Crystal; Symmetry; System; Theory; Remark; Result; observed
ordered Mg0.625Cd0.375S; P-4; -; HSE06; -; theoretical direct band gap 3.591 eV; -
Ga2In2SSe3; P3m1; -; HSE06; -; theoretical direct band gap 1.228 eV; -
Sn3Sb2; Pn-3m; -1% biaxial strain in the (001) plane; PBEsol; -; V/N 35.1 Å^3/atom; -
PbHfSr2O6; P4/mmm; -; PET-OMat-S (machine-learned potential); -; incompressibility 133 GPa; -
ordered AgBr0.5I0.5; R3m; -; PET-OMat-S (machine-learned potential); without LO-TO splitting; highest optical phonon frequency at Γ 122 1/cm; -
ordered Cd0.25Zn0.75Te; P3m1; +1.5% uniaxial strain along [0001]; Stillinger-Weber (force field); -; V/N 29.9 Å^3/atom; -
BaLa3Sb3S; P-6m2; -; HSE06; -; theoretical bandgap 0.91 eV; -
h-BN; -; -; r2SCAN; -; theoretical bandgap 4.09 eV; band gap 6.0 eV (hexagonal (α-BN), approximate)
perovskite LuLaO3; -; +3% uniaxial strain along [001], other dimensions held; MACE-MPA-0+D3(BJ) (machine-learned potential); -; "energy relative to the unstrained structure 9.738 meV atom⁻¹; uniaxial normal stress (compression negative) 7.151 GPa"; -
hexagonal La2O3; P-3m1; -; PBEsol; -; static εr 26.2; static permittivity 30 (approximate)
TiVCN; P4/mmm; -; WC; -; V/N 9.2 Å^3/atom; -
K2PtCl6-type TiRb2Cl6; -; -; PBE; doubtful: it includes the strain energy of another functional's geometry; E_f -1.86 eV atom⁻¹; formation enthalpy -1778 kJ/mol (powder, 298.15 K, National Bureau of Standards evaluation of solution calorimetry and decomposition pressures)